{"compound": "tetragonal Mn2 Ni1 Sb4 Sr2", "space_group": "P4mm, no. 99", "method": "DFT-PBE", "site magnetic moment (max.) [μB]": 3.67, "magnetisation μ0M [T]": 0.00, "absolute value of the spin polarization at EF [%]": 0.0, "E(lowest non-FM order) − E(FM) [meV per magnetic atom]": -242}
{"compound": "Cu3MgScS4", "space_group": "P-43m", "method": "DFT-HSE06", "computed smallest direct gap [eV]": 2.87}
{"compound": "tetragonal As1 Ga1 O4", "space_group": "I4_1md, no. 109", "method": "DFT-PBE", "average volume per atom [A^3/atom]": 10, "lab value": "As1 Ga1 O4 (P3121): volume = 13.61 Å³/atom (173 K, diffraction)"}
{"compound": "tetragonal Ca3 N4 U1", "space_group": "I4/mmm, no. 139", "method": "DFT-PBE", "density ρ [g/cm^3]": 5.76, "cohesive energy (E_coh) [eV per atom]": 5.41}
{"compound": "orthorhombic B4 Sc3 Zn1", "space_group": "Pmmm, no. 47", "method": "DFT-r2SCAN", "magnetic moment [μB/atom]": 0.0}
{"compound": "NO2", "space_group": "P21/m", "method": "r2SCAN+D4", "computed E_gap [eV]": 1.9}
{"compound": "orthorhombic Lu3 P3 Pd2 Pt1", "space_group": "Amm2, no. 38", "method": "DFT-r2SCAN", "magnetic moment [μB/atom]": 0.0}
{"compound": "NaMnSbO3", "space_group": "P-1", "method": "r2SCAN+U", "density ρ [g/cm^3]": 4.13}
{"compound": "monoclinic C6 Cl2 F4", "space_group": "C2/m, no. 12", "method": "r2SCAN+rVV10", "formation energy per atom [eV per atom]": -0.7}
{"compound": "rhombohedral Ag1 Te2 Y1", "space_group": "R-3m, no. 166", "method": "DFT-r2SCAN", "computed E_gap [eV]": 1.2}
{"compound": "cubic Eu1 Mg1 O6 Sr1 W1", "space_group": "F-43m, no. 216", "method": "DFT-r2SCAN", "average volume per atom [A^3/atom]": 12}
{"compound": "LuSbO4", "space_group": "I41/a", "method": "DFT-r2SCAN", "magnetic moment [μB/atom]": 0.0}
{"compound": "orthorhombic F3 Li1 Zn1", "space_group": "Pnma, no. 62", "method": "DFT-PBEsol", "average volume per atom [A^3/atom]": 10}
{"compound": "orthorhombic Al1 Na3 P2", "space_group": "Ibam, no. 72", "method": "DFT-HSE06", "computed smallest direct gap [eV]": 2.41}
{"compound": "monoclinic Au1 Li4 Na1 O4", "space_group": "C2/m, no. 12", "method": "DFT-r2SCAN", "formation energy per atom [eV per atom]": -1.6}
{"compound": "orthorhombic Al2 La1 Pd1", "space_group": "Cmcm, no. 63", "system": "element: H", "method": "DFT-r2SCAN", "average H binding energy at interstitial sites [eV per atom]": 0.72, "relative volume change on filling with hydrogen [%]": 3.1, "E_hull of the H-filled phase (that phase excluded from the hull) [meV per atom]": -18, "abs(ΔV)/number of H atoms inserted [Å³]": 1.3, "average binding energy per inserted H atom [eV]": 0.72}